Simulation summary

With vdW-DF3-opt2, we obtain for hcp cobalt (P6_3/mmc) a local spin moment on Co of 1.64 Bohr magnetons. When it is measured, the ordered moment is 1.71 μB (powder, for Co).

With MS2, we obtain for perovskite rubidium cobalt fluoride a local spin moment on Co of 2.57 Bohr magnetons. In experiments on RbCoF3 (phase not stated), the ordered moment is 3 μB (for Co, 4.2 K).

Calculations on tricobalt tetrasulfide (Fd-3m) with vdW-DF-cx yield a local spin moment on Co of 0.00 Bohr magnetons.

Calculations on corundum-type Nb2Co4O9 with HSEsol yield a local spin moment on Co of 2.59 Bohr magnetons. In experiments on it, the ordered moment is 2.82 μB (trigonal corundum-derived, for Co, 5 K, single crystal neutron diffraction).

With revPBE, we obtain for spherocobaltite (cobalt carbonate) a local spin moment on Co of 2.52 Bohr magnetons.

Calculations on α-CoI2 (P-3m1) with BEEF-vdW yield a local spin moment on Co of 2.38 Bohr magnetons.

With r2SCANh, we obtain for LuCoC2 (Amm2) a local spin moment on Co of 0.00 Bohr magnetons.

Calculations on cobalt monophosphide (Pnma) with vdW-DF2 yield a local spin moment on Co of 0.29 Bohr magnetons.

Calculations on Al2Co3Si3O12 garnet with rVV10 yield a local spin moment on Co of 2.55 Bohr magnetons.

Calculations on CdCl2-type cobalt chloride (R-3m) (at the r2SCAN+U+rVV10 geometry) with PBEsol with its own U and V yield a local spin moment on Co of 2.68 Bohr magnetons. In the lab, it shows an ordered moment of 3.1 μB (rhombohedral, for Co, neutron diffraction).

With MS2, we obtain for GaFeCo2 (Fm-3m) a local spin moment on Co of 1.25 Bohr magnetons and a local spin moment on Fe of 2.75 Bohr magnetons.

Calculations on inverse spinel cobalt ferrite (Imma) with PBE+D3 (remark: D3 may have made this false) yield a local spin moment on Co of 2.36 Bohr magnetons and a local spin moment on Fe of 3.47 Bohr magnetons.

Calculations on CoBaF4 (Cmc2_1) with r2SCAN+D4 yield a local spin moment on Co of 2.56 Bohr magnetons. Measurements on it find an ordered moment of 3.4 μB (for Co, 4.7 K).

With hybrid DFT (HSE06), we obtain for Co3LuB2 (P6/mmm) a local spin moment on Co of 1.33 Bohr magnetons.

With LAK, we obtain for Cu2CoSnS4 (I-42m) a local spin moment on Co of 2.41 Bohr magnetons.

With AM05, we obtain for CsCl-type cobalt aluminide a local spin moment on Co of 0.00 Bohr magnetons.